Simulation summary

With SevenNet-0 (machine-learned potential), we obtain for Al6SbAs4P (Cm) a V/N of 24.0 Å3/atom.
With GGA-PBE, we obtain for the (001) face of pyrite-type germanium dioxide (9.5-Å-thick slab) an E_vac − E_CBM of 5.51 eV.
With GGA-PBEsol, we obtain for ordered GaSb0.75P0.25 (P-43m) a V/N of 26.2 Å3/atom.
Calculations on cubic indium germanate with DFT-LDA (remark: doubtful: it includes the strain energy of another functional's geometry) yield an E_form of -1.96 eV atom⁻¹.
Calculations on the Pb_Bi defect in ZrCoBi (F-43m) (1 of 8 replaced) with GGA-PBEsol yield a cell length a of 6.142 Å, an average bond length at the dopant site (4 nearest neighbors) of 2.678 Å and a volumetric strain based on volume per atom of 0.132 %.
With SevenNet-0 (machine-learned potential), we obtain for the (100) surface of Ni2GeSi (Pmn21) (10.2 Å film) a surface energy γ of 1.26 J m-2.
With PBEsol+D3, we obtain for a two-dimensional (2D) nanosheet of SbGaSe2Te (R3m) (2-layer-thick film) (remark: doubtful) an electron work function of 4.27 eV.
With rSCAN, we obtain for the neutral C_Si defect (next to 1 C) in Si2CGe (R3m) (28-atom host supercell) a density of electronic states g(E) within roughly 0.4 eV on either side of the Fermi level of 0.037 states/eV per atom.
Calculations on a two-dimensional (2D) nanosheet of CuCl (copper(I) chloride) (P4_2/ncm) (1 layer thick) with DFT-LDA yield an E_vac − E_CBM of 3.59 eV.
With DFT-LDA, we obtain for In2Te3 (indium(III) telluride) (R-3m) a density of electronic states g(E) within roughly 0.4 eV on either side of the Fermi level of 0.339 states/eV per atom.
Calculations on wurtzite CdTe (P63mc) with r²SCAN yield a calculated band gap Eg of 1.21 eV. In the lab, CdTe (P63mc) shows a band gap of 1.47 eV (film, UV-Vis absorption).
With GGA-PBEsol, we obtain for the neutral V_O defect (next to 1 Ti and 2 W) in WTiO4 (Pnc2) (relative to the pure elements, supercell of 24 atoms) an energy of formation of 5.22 eV.
Calculations on the neutral S_i defect in GaAlS3 (P-1) (30-atom host supercell) with r2SCANh yield a calculated largest Eg near the Fermi energy of 1.686 eV and a calculated E_gap (HOMO-LUMO) of 1.686 eV.
Calculations on orthorhombic zinc germanium nitride (Pna2_1) with GLLB-SC yield a calculated band gap Eg of 2.78 eV. Experimentally, ZnGeN2 (Pna21) has a band gap of 3.2 eV.
Calculations on a two-dimensional (2D) nanosheet of HfSSe (P3m1) (3-layer-thick film) with GGA-PBE (remark: doubtful) yield an E_vac − E_CBM of 5.36 eV.
Calculations on the (010) surface of CuGaSeTe (Cc) (12.3 Å film) with GGA-PBEsol yield a surface energy γ of 0.40 J m-2.
With GGA-PBEsol, we obtain for ordered Hf0.5Zr0.5C (R-3m) a cell length a of 3.282 Å, a lattice constant c of 16.07 Å, a calculated density of 9.761 g/cc, a mean distance to the closest neighbouring atom of 2.317 Å and a smallest interatomic separation of 2.313 Å.
With GFN1-xTB (tight binding), we obtain for SnSi2Ge3 (Cmc2_1) a bulk modulus K of 76 GPa.
With GGA-PBE, we obtain for the (11-20) face of Hg2AsI (R3m) (8.9-Å-thick slab) an E_vac − E_CBM of 3.76 eV.
Calculations on the B_Si defect (site 6 of 6) in CSi3 (P3m1) (1 of 24 replaced) with GGA-PBE yield a substitution energy of -1.51 eV.
With r2SCAN+D3(BJ), we obtain for the (100) face of AlCu (C2/m) (7.6-Å-thick slab) (remark: doubtful: it includes the strain energy of another functional's geometry) a surface energy γ of 1.78 J m-2.
Calculations on the (010) face of SnGe5 (Imm2) (6.2 Å layer with hydrogen surface passivation) with WC yield an E_vac − E_CBM of 3.59 eV.
With r²SCAN, we obtain for the (10-10) face of CdMn3Te4 (P-3m1) (3.7-Å-thick slab) (remark: not the ground state) a density of electronic states g(E) within roughly 0.2 eV on either side of the Fermi level of 0.467 states/eV per atom, a spin polarization near the Fermi level of 35.25 % and a largest single-site spin moment (m_max) of 4.272 μ_B.
With GGA-PBE, we obtain for the Cd_Na defect in K2NaCl3 (P-3m1) (1 of 4 replaced) a substitution energy of 3.01 eV.
With GGA-PBE, we obtain for the (100) face of WGeSi (I4mm) (8.1-Å-thick slab) an electron work function of 4.81 eV.
With GGA-PBE, we obtain for a neutral Mg vacancy (site 3 of 4) in Mg4SeTe3 (P3m1) (under -1% of biaxial strain in the (0001) plane (on the ordered crystal's own axes), 32-atom cell) (remark: doubtful: the moment doesn't fit the electron count, so bands are partly filled on this k-mesh) a total spin moment per cell of 1.542 μ_B and a largest single-site spin moment (m_max) of 0.217 μ_B.
With GGA-PBE, we obtain for the neutral Ru_Al defect in Heusler NbRu2Al (relative to the pure elements, supercell of 32 atoms) an energy of formation of 3.31 eV.
Calculations on the (110) face of ZnO (zinc oxide) (F-43m) (11.3-Å-thick slab) with r²SCAN yield a mean distance to the closest neighbouring atom of 1.934 Å, a film thickness t from the outermost nuclear positions of 9.671 Å and a smallest interatomic separation of 1.857 Å.
With DFT-LDA, we obtain for zinc-blende gallium nitride a calculated band gap Eg of 1.91 eV. Measurements on GaN (F-43m) find a band gap of 3.23 eV (zincblende, 298 K).
Calculations on the (11-20) face of Ru (ruthenium) (6.8-Å-thick slab) with EAM (force field) yield a surface energy γ of 3.16 J m-2.
Calculations on a (100) film of ThNi (about 14 Å thick) with DFT-LDA yield a density of electronic states g(E) within roughly 0.2 eV on either side of the Fermi level of 0.962 states/eV per atom.
Calculations on ordered Cs2.5Rb0.5AuGe4 (Pm) with GGA-PBEsol yield a me* of 1.01 m0.